First-principles data

Task: estimate the PBEsol result for Zr$_2$HfSiO$_8$ (space group Pmmm).
Answer: calculated VBM–CBM gap 1.64 eV

Task: estimate the MACE-MPA-0 (machine-learned potential) result for Al$_5$Rh$_4$Co (space group P4/m) (at 10 GPa).
Answer: volume per atom 12.6 A^3/atom

Q: What does PBEsol give for silicon pyrophosphate (SiP$_2$O$_7$) (space group P6$_3$/m) (under biaxial strain of +3% in the (0001) plane, other dimensions fixed)?
A: The lowest Γ-point phonon frequency excluding acoustic modes (imaginary reported as negative) is 79.32 cm^-1.

Q: What does r2SCAN give for ordered PbGe$_{0.25}$Sn$_{0.75}$ (space group Cm)?
A: The density ρ is 7.080 g/cm³, the avg. NN distance r$_{NN}$ is 2.807 Å, the unit cell dimension a is 9.423 Å, the unit-cell parameter b is 9.436 Å, the length of lattice vector c is 6.635 Å and the conventional-cell β is 90.30 °.

Q: What does PBE+D3(BJ) give for zirconium tetrachloride (ZrCl$_4$) (space group P2/c)?
A: The volume per atom is 27.6 A^3/atom.
In the lab, it shows a volume of 27.82 Å³/atom (diffraction).

Q: What does WC give for Hg$_2$Pb$_3$Te$_5$ (space group C2/m) (remark: doubtful: it includes the strain energy of another functional's geometry)?
A: The formation energy per atom is -0.21 eV/atom.

Task: estimate the PBE result for Pd2GeSi (space group Pmn21).
Answer: unit cell dimension a 3.468 Å, unit-cell parameter b 5.817 Å, length of lattice vector c 6.272 Å, density ρ 8.229 g/cm³, avg. NN distance r$_{NN}$ 2.495 Å and minimum first-shell coordination distance d$_{min}$ of Si 2.453 Å

Task: estimate the PBEsol result for AgYTe$_2$ (space group P$\bar{4}$2$_1$m) (uniaxial strain ε = +2% along [110]) (remark: without LO-TO splitting).
Answer: highest-frequency Γ mode without LO–TO splitting 177 cm^-1

Q: What does MACE-MPA-0 (machine-learned potential) give for Zn$_2$SnCdO$_4$ (space group Imm2)?
A: The formation energy per atom is -1.17 eV/atom.

Task: estimate the PBEsol result for AgNa$_3$S$_2$ (space group Ibam) (under biaxial strain of +1% in the (001) plane) (remark: doubtful).
Answer: directionally averaged hole effective mass (harmonic mean) 1.238 mₑ

Task: estimate the PBE result for ordered Si$_{0.375}$Ge$_{0.625}$ (space group P$\bar{4}$3m).
Answer: lowest Γ-point phonon frequency excluding acoustic modes (imaginary reported as negative) 87.02 cm^-1

Q: What does PBE give for PbAuYMg (space group F$\bar{4}$3m) (under biaxial strain of +1% in the (001) plane)?
A: The lowest Γ-point phonon frequency excluding acoustic modes (imaginary reported as negative) is 52.46 cm^-1.